V2BiYO8 in I-4m2 by HSEsol → calculated energy band gap 3.92 eV [experiment: Bi0.5Y0.5VO4 (alloy, I41/amd): band gap = 2.7 eV (diffuse reflectance onset)]
ZrHfGeSiO8 in Pmmm by DFT (PBE) → calculated energy band gap 1.33 eV